Simulation summary

24R-SiC by DFT (r2SCAN) → r2SCAN gap without the coupling 2.09 eV [experimental value: band gap 2.73 eV (24R)]
BaScBSe4 (space group P2_1/m) by DFT (r2SCAN) → r2SCAN gap without the coupling 1.33 eV
KAsO3 (space group Pbcn) by DFT (r2SCAN) → r2SCAN gap without the coupling 4.12 eV
RbGa3P6O20 (space group C222_1) by DFT (r2SCAN) → r2SCAN gap without the coupling 5.62 eV
Cs2AgF3 (space group C2/c) by DFT (r2SCAN) → r2SCAN gap without the coupling 3.10 eV
Bi2TiO5 (space group Cmcm) by DFT (r2SCAN) → r2SCAN gap without the coupling 2.09 eV
LiCaCoH6 (space group F-43m) by DFT (r2SCAN) → r2SCAN gap without the coupling 2.55 eV
double perovskite Ba2LuBiO6 by DFT (r2SCAN) → r2SCAN gap without the coupling 2.32 eV
In2(TeO3)3 (space group Pnma) by DFT (r2SCAN) → r2SCAN gap without the coupling 3.57 eV
RbTlAu2Se2 (space group Amm2) by DFT (r2SCAN) → r2SCAN gap without the coupling 1.34 eV
La3BeSbS7 (space group P63) by DFT (r2SCAN) → r2SCAN gap without the coupling 1.78 eV
Cu3NbTeSe3 (space group R3m) by DFT (r2SCAN) → r2SCAN gap without the coupling 1.35 eV
K2Pb(BO3)2 (space group R-3m) by DFT (r2SCAN) → r2SCAN gap without the coupling 0.93 eV
GaAlTeO6 (space group P4_2nm) by DFT (r2SCAN) → r2SCAN gap without the coupling 2.53 eV
ordered Rb1.5K0.5AgP (space group Pm) by DFT (r2SCAN) → r2SCAN gap without the coupling 1.43 eV
C11H14Ag2I3NS2 (space group P-1) by DFT (r2SCAN) → r2SCAN gap without the coupling 2.26 eV
Cs3Pb2I2Cl5 (space group I4/mmm) by DFT (r2SCAN) → r2SCAN gap without the coupling 2.65 eV
Cs3LaY2Se6 (space group C2/m) by DFT (r2SCAN) → r2SCAN gap without the coupling 2.31 eV
Ca3Ce2HfP6 (space group C2/m) by DFT (r2SCAN) → r2SCAN gap without the coupling 0.65 eV
Sr3Se2S (space group Immm) by DFT (r2SCAN) → r2SCAN gap without the coupling 2.67 eV
C20H13N3S (space group P-1) by DFT (r2SCAN) → r2SCAN gap without the coupling 2.56 eV
Pa(SO4)2Br (space group P-3m1) by DFT (r2SCAN) → r2SCAN gap without the coupling 1.69 eV
La3Au3Sb4 (space group I-43d) by DFT (r2SCAN) → r2SCAN gap without the coupling 0.76 eV [experimental value: band gap 0.15 eV (polycrystal, optical reflectivity)]
In2Se5 (space group C2/m) by DFT (r2SCAN) → r2SCAN gap without the coupling 1.08 eV